tetragonal Si2GeC (space group P-4m2) by SCAN => mean atomic volume 15.1 Å^3/atom
trigonal HfSSe (space group P3m1) by PBE+D3(BJ) => hole eff. mass (directional harmonic avg.) 0.287 m₀
hexagonal NiCu (space group P-6m2) by DFT-PBEsol => mean atomic volume 10.8 Å^3/atom
orthorhombic SrBiO2Br (space group Cmcm) by MACE-MPA-0 (machine-learned potential) => mean atomic volume 22.2 Å^3/atom [expt.: volume = 20.88 Å³/atom (diffraction)]